1. tetragonal zirconium silicon sulfide (space group P4/nmm): DFT-r2SCAN mean atomic volume 17.1 Å3/atom [observed: volume 16.86 Å³/atom (diffraction)]
2. monoclinic Pt$_2$CoNi$_2$Al$_5$ (space group C2/m): DFT-PBEsol D(E) averaged from about 0.2 eV below to about 0.2 eV above E$_F$ 0.420 states/eV per atom
3. monoclinic YGaAl$_2$N$_4$ (space group C2/m), ε_[100] = +0.5%, uniaxial: DFT (LDA) hole conductivity effective mass (directional harmonic mean) 0.471 m_e, strain energy E$_s$ 0.330 meV atom⁻¹, uniaxial stress (+ tensile, − compressive) 2.140 GPa
4. Ga5In3N8 (space group P3m1): r²SCAN+SOC mean atomic volume 12.9 Å3/atom
5. cubic ordered Zr$_{0.25}$Ti$_{0.75}$N (space group Pm$\bar{3}$m): MACE-MPA-0 (machine-learned potential) formation energy per atom -1.69 eV per atom
6. Cd2Zn2Se3Te (space group Pmm2), +1.2% shear strain between [001] and [010]: GLLB-SC theoretical direct gap E$_g$,dir 0.985 eV
7. trigonal In$_2$AlP$_3$ (space group P3m1): DFT-PBE mean atomic volume 24.5 Å3/atom
8. orthorhombic CoZrH$_3$ (space group Cmcm), ferromagnetic (001) planes stacked antiferromagnetically: rev-vdW-DF2 net magnetization 0.00 μ_B/atom
9. cubic ordered GaAs$_{0.75}$P$_{0.25}$ (space group P$\bar{4}$3m): DFT-PBE VRH Poisson's ratio 0.239, empirically predicted hardness H$_V$ 6.334 GPa, longitudinal sound speed in the polycrystalline material 5.065 km/s, transverse acoustic velocity v$_T$ in polycrystalline form 2.966 km/s, Debye temperature (elastic) 342.9 K
10. LuYbAl2O6 (space group P-3m1): MACE-MPA-0 (machine-learned potential) mean atomic volume 11.6 Å3/atom
11. tetragonal ordered InP$_{0.5}$As$_{0.5}$ (space group P$\bar{4}$m2), pressure: 2 GPa: DFT-HSE06 theoretical band-gap energy 0.65 eV
12. niobium diselenide, 2D sheet, -1.2% in-plane biaxial strain: DFT-r2SCAN D(E) averaged from about 0.2 eV below to about 0.2 eV above E$_F$ 0.866 states/eV per atom, strain energy E$_s$ 4.621 meV atom⁻¹, mean in-plane 2D stress (positive = tensile) -1.653 N/m
13. fluorite-type magnesium fluoride (space group Fm$\bar{3}$m), pressure: 8 GPa: PBE+D4 theoretical band-gap energy 6.53 eV [observed: MgF2 (P42/mnm) at ambient pressure: band gap 12.4 eV (reflectance)]
14. orthorhombic Pb$_3$Si$_5$Ge$_8$ (space group Pmm2): DFT-PBE formation energy per atom 0.18 eV per atom
15. trigonal TiW$_2$CN$_2$ (space group P3m1), pressure: 2 GPa: DFT-PBEsol theoretical band-gap energy 0.00 eV
16. In2GeSiO7 (space group Cm): MACE-MPA-0 (machine-learned potential) (remark: without LO-TO splitting) maximum zone-center phonon frequency (no LO-TO splitting) 1009 1/cm
17. cubic aluminum nitride (space group F$\bar{4}$3m), (111) in-plane biaxial strain of +2.25%, no out-of-plane cell relaxation: HSE06@PBE theoretical band-gap energy 4.46 eV [observed: unstrained AlN (zinc blende, F-43m): band gap 5.34 eV (indirect)]
18. tetragonal ordered Ba$_{0.5}$Sr$_{0.5}$ZrO$_3$ (space group P4/mmm): DFT-PBE theoretical density 5.663 g/cc, average distance from each atom to its closest neighbor 2.269 Å, lattice parameter along the a axis 5.933 Å, cell length c 4.193 Å, mean bond length between the Zr site and its 6 nearest neighbours 2.097 Å
19. hexagonal Li$_2$Fe$_3$TeO$_8$ (space group P6$_3$mc), under biaxial strain of +4.5% in the (0001) plane: PBE+D2 net magnetization 1.00 μ_B/atom
20. SnBi$_2$Se$_4$, 2D sheet: rev-vdW-DF2 (remark: doubtful) E$_{vac}$ − E$_F$ 5.12 eV
21. hexagonal ordered Ba$_{0.5}$Sr$_{0.5}$ZrS$_3$ (space group P$\bar{6}$m2): PET-OMat-S (machine-learned potential) formation energy per atom -1.70 eV per atom
22. orthorhombic TiV$_3$O$_8$ (space group Pmmm): DFT-HSE06 net magnetization 0.25 μ_B/atom
23. orthorhombic CaFeOS (space group Cmc2$_1$), pressure: 2 GPa: revTPSS theoretical band-gap energy 0.25 eV [observed: CaFeOS (polar hexagonal layered, CaZnOS type, P63mc) at ambient pressure: band gap 1.43 eV (powder, diffuse reflectance UV-visible spectroscopy)]
24. monoclinic Na$_2$CuF$_4$ (space group P2$_1$/c), under biaxial strain of -1.5% in the (100) plane: DFT-PBEsol maximum site-projected spin moment 0.694 Bohr magnetons, strain energy E$_s$ 2.109 meV atom⁻¹, ⟨σ$_∥$⟩ (tension positive) -1.365 GPa
25. hexagonal Pd$_6$Ge$_2$Si (space group P$\bar{6}$2m), (0001) in-plane biaxial strain of +3.6%, no out-of-plane cell relaxation: DFT-PBE D(E) averaged from about 0.2 eV below to about 0.2 eV above E$_F$ 0.276 states/eV per atom, ⟨σ$_∥$⟩ (tension positive) 10.60 GPa
26. Al6N5P (space group Cm): MACE-MPA-0 (machine-learned potential) mean atomic volume 12.1 Å3/atom
27. Ruddlesden–Popper Sr$_3$Fe$_2$O$_5$F$_2$: PBE+U lattice parameter along the a axis 3.931 Å, cell length c 21.62 Å [observed: a = 3.908, c = 21.383 Å (powder XRD)]
28. trigonal AlBN$_2$ (space group P3m1): DFT (LDA) (remark: doubtful: it includes the strain energy of another functional's geometry) formation energy per atom -1.30 eV per atom
29. cubic K$_2$RbBiCl$_6$ (space group Fm$\bar{3}$m), pressure: 1.5 GPa: DFT-PBEsol lattice parameter along the a axis 11.11 Å, theoretical density 2.833 g/cc, average distance from each atom to its closest neighbor 2.929 Å, d$_{min}$(Rb–first shell) 2.911 Å, first-shell Rb bond distance (max.) 2.911 Å, relative volume change -7.026 %
30. monoclinic LaScTiBiO$_6$ (space group Pm), pressure: 6 GPa: DFT-PBEsol (remark: doubtful) D(E) averaged from about 0.2 eV below to about 0.2 eV above E$_F$ 0.043 states/eV per atom
31. theta-aluminum oxide (space group C2/m), under biaxial strain of -2% in the (001) plane: revPBE+D3(BJ) conduction-band effective mass 0.40 m_e
32. CdSn3Cu2O6 (space group P4mm): PBE+D3 net magnetization 0.04 μ_B/atom